{"compound": "rock-salt LaSe", "space_group": "Fm-3m", "method": "HSE06", "cell volume per atom [Å^3/atom]": 28, "expt.": "volume 27.82 Å³/atom (diffraction)"}
{"compound": "Ba₂SmInSe₅", "space_group": "#36", "method": "B3LYP", "remark": "4f levels left out", "calculated band-gap energy [eV]": 2.3}
{"compound": "cubic lanthanum dihydride", "method": "PBEsol", "cell volume per atom [Å^3/atom]": 15, "expt.": "volume 15.09 Å³/atom (diffraction)"}
{"compound": "vanadium (V)", "space_group": "#229", "method": "rVV10", "G_iso [GPa]": 38.7, "E_iso [GPa]": 108, "isotropic Poisson's ratio": 0.402, "elastic tensor component C11 [GPa]": 265, "elastic tensor component C12 [GPa]": 144, "elastic tensor component C13 [GPa]": 144, "expt.": "shear modulus 46.4 GPa, Young's modulus 130 GPa (bcc), Poisson's ratio 0.365 (bcc), C11 228 GPa (cubic, single crystal, 293 K), C12 118.7 GPa (cubic, single crystal, 300 K)"}
{"compound": "iron orthosilicate (Fe₂SiO₄)", "space_group": "#62", "method": "rev-vdW-DF2", "remark": "in its own antiferromagnetic order", "net magnetic moment μ [Bohr magnetons per atom]": 0.0}
{"compound": "L10 iron platinum", "space_group": "#123", "method": "MS2", "unit-cell parameter a [Å]": 2.721, "unit-cell edge length c [Å]": 3.653, "expt.": "a = 2.722, c = 3.7 Å"}
{"compound": "rock-salt TiN", "space_group": "Fm-3m", "method": "rev-vdW-DF2", "zone-centre transverse optical phonon frequency [cm-1]": 526}
{"compound": "α-gallium telluride", "system": "structure from r2SCAN with the rVV10 vdW correction", "method": "evGW0", "calculated E_g (direct) [eV]": 2.05, "expt.": "band gap 1.66 eV (monoclinic layered, photoluminescence)"}
{"compound": "CoF2", "space_group": "P42/mnm", "method": "vdW-DF3-opt2", "formation energy per atom [eV/atom]": -1.8, "expt.": "formation enthalpy -692 kJ/mol (single crystal, 298 K)"}
{"compound": "Th3P4-type La₃S₄", "method": "MS2", "bulk modulus B [GPa]": 82, "expt.": "bulk modulus 74 GPa"}
{"compound": "wurtzite AlN", "space_group": "P63mc", "method": "revTPSS", "bulk modulus B [GPa]": 201, "expt.": "bulk modulus 210.4 GPa (wurtzite, derived from measured elastic constants)"}
{"compound": "Zr2Ag", "space_group": "I4/mmm", "method": "B3LYP", "cell volume per atom [Å^3/atom]": 22, "expt.": "volume 21.08 Å³/atom (diffraction)"}
{"compound": "strontium peroxide (SrO₂)", "space_group": "#139", "method": "B3LYP", "formation energy per atom [eV/atom]": -2.0, "expt.": "formation enthalpy -633.4 kJ/mol (298 K)"}
{"compound": "EuVO4", "space_group": "I41/amd", "method": "r2SCAN+rVV10", "formation energy per atom [eV/atom]": -3.0}
{"compound": "Fe2Ge3", "space_group": "P-4c2", "method": "HSE06", "calculated band-gap energy [eV]": 0.0}
{"compound": "osmium sesquisilicide (Os₂Si₃)", "space_group": "#60", "method": "B3LYP", "formation energy per atom [eV/atom]": -0.4, "expt.": "formation enthalpy -49.5 kcal/mol, or -0.429 eV/atom (298 K)"}
{"compound": "Mg₇Si₄O₁₄(OH)₂", "space_group": "#5", "method": "r2SCAN", "cohesive energy [eV/atom]": 5.62}
{"compound": "FeSiO3", "space_group": "Pbca", "method": "LDA", "remark": "it relaxed far from the starting structure", "formation energy per atom [eV/atom]": -2.2, "expt.": "formation enthalpy -1195 kJ/mol (298.15 K, critical evaluation of calorimetric and phase-equilibrium data)"}
{"compound": "rock-salt BaSe", "space_group": "Fm-3m", "method": "LDA", "remark": "of the electrons alone, at long wavelengths", "index of refraction (n)": 2.37, "Δn": 0.000, "expt.": "refractive index 2.268 (B1, at 589 nm)"}
{"compound": "orthorhombic zinc monoarsenide", "method": "PBEsol", "formation energy per atom [eV/atom]": -0.1}
{"compound": "cubic spinel cadmium indate", "method": "PBEsol", "cell volume per atom [Å^3/atom]": 14, "expt.": "volume 13.75 Å³/atom (diffraction)"}
{"compound": "FeB-type YPt", "space_group": "#62", "method": "HSE06+D3", "unit-cell parameter a [Å]": 6.795, "lattice constant b [Å]": 4.516, "unit-cell edge length c [Å]": 5.443}
{"compound": "Ba₄B₁₁O₂₀F", "space_group": "#36", "method": "BLYP", "unit-cell parameter a [Å]": 19.244, "lattice constant b [Å]": 11.014, "unit-cell edge length c [Å]": 8.844, "expt.": "a = 18.811, b = 10.715, c = 8.603 Å (296 K, diffraction, on the paper's own axes)"}
{"compound": "zircon-type yttrium arsenate", "method": "revPBE", "calculated E_g (direct) [eV]": 3.82}